Calculated properties

formula	space group	functional	result	lab value
monoclinic Cu2CdSnSe2S2	C2	HSE06 hybrid DFT	theoretical direct band gap 0.86 eV; theoretical band gap with SOC 0.83 eV	-
Mg3BN3	P63/mmc	r2SCAN0	theoretical direct band gap 3.56 eV; mass per unit volume 2.44 g/cm3; energy relative to the most stable decomposition products 25 meV atom⁻¹	density 2.4 g/cm³ (hexagonal, Mg3BN3(I), low-pressure phase, calculated from lattice parameters)
Sr4Sn5GeO16	Cm	r2SCANh	theoretical direct band gap 3.39 eV; theoretical band gap with SOC 3.40 eV; mass per unit volume 5.48 g/cm3; energy relative to the most stable decomposition products 158 meV atom⁻¹	-
triclinic LaScTa2(PO4)4(SO4)2	P1	HSE06 hybrid DFT	theoretical direct band gap 4.93 eV; theoretical band gap with SOC 4.87 eV; mass per unit volume 3.64 g/cm3; energy relative to the most stable decomposition products 48 meV atom⁻¹	-
tetragonal Sr2PtTiO6	I4/m	HSE06 hybrid DFT	theoretical direct band gap 2.66 eV; theoretical band gap with SOC 2.53 eV; mass per unit volume 7.14 g/cm3; energy relative to the most stable decomposition products 5 meV atom⁻¹	-
BaZn2O3	Immm	HSE06 hybrid DFT	theoretical direct band gap 3.76 eV	-
tetragonal ZnZrN2	I41/amd	HSE06 hybrid DFT	theoretical direct band gap 2.54 eV; theoretical band gap with SOC 1.78 eV	-
hexagonal Lu2CSe	P63/mmc	HSE06 hybrid DFT	theoretical direct band gap 1.10 eV; theoretical band gap with SOC 0.19 eV	-
triclinic Zn3Mn2Ta4O16	P1	HSE06 hybrid DFT	theoretical direct band gap 3.29 eV	-
triclinic Cu2HgSnTe2S2	P1	HSE06 hybrid DFT	theoretical direct band gap 0.56 eV; theoretical band gap with SOC 0.45 eV	-
tetragonal Cs3Sr2Cl7	I4/mmm	HSE06 hybrid DFT	theoretical direct band gap 6.33 eV	-
orthorhombic In2Mo3O12	-	HSE06 hybrid DFT	theoretical direct band gap 5.52 eV	-
monoclinic WO3	P21/c	HSE06 hybrid DFT	theoretical direct band gap 3.06 eV; theoretical band gap with SOC 3.05 eV	WO3 (monoclinic, P21/c): band gap 2.8 eV; WO3 (phase not stated): band gap 2.8 eV (indirect, approximate)
triclinic BiMnVO5	P-1	HSE06 hybrid DFT	theoretical direct band gap 2.91 eV; theoretical band gap with SOC 2.81 eV	band gap 1.8 eV (powder, diffuse reflectance)
CuInSnS4	I-4	HSE06 hybrid DFT	theoretical direct band gap 1.80 eV	CuInSnS4 (I-4): band gap 1.4 eV (nanostructure, UV-vis absorption)
Mg2In2Te5	P-3m1	HSE06 hybrid DFT	theoretical direct band gap 1.15 eV	-
orthorhombic Ba3SbN	Pnma	HSE06 hybrid DFT	theoretical direct band gap 0.59 eV; theoretical band gap with SOC 0.56 eV	-
rock-salt CaTe	Fm-3m	HSE06 hybrid DFT	theoretical direct band gap 3.51 eV; theoretical band gap with SOC 1.98 eV	optical gap 4.1 eV
MgHgSn2As4	I-4	HSE06 hybrid DFT	theoretical direct band gap 0.46 eV	-
Ba2TaN3	C2/c	HSE06 hybrid DFT	theoretical direct band gap 2.99 eV; theoretical band gap with SOC 2.97 eV	-
orthorhombic SrSi6N8	Imm2	HSE06 hybrid DFT	theoretical direct band gap 4.86 eV; theoretical band gap with SOC 4.45 eV	band gap 3.6 eV (powder, diffuse reflectance edge)
monoclinic CaAl2O4	P21/m	HSE06 hybrid DFT	theoretical direct band gap 6.89 eV	-
chalcopyrite ZnSnAs2	-	r2SCANh	theoretical direct band gap 0.81 eV; mass per unit volume 5.51 g/cm3	band gap 0.7 eV (polycrystal, thermal gap from Arrhenius slope of high-temperature conductivity), density 5.53 g/cm³ (chalcopyrite, pycnometric)
cubic ZnBe3Te4	P-43m	HSE06 hybrid DFT	theoretical direct band gap 2.70 eV	-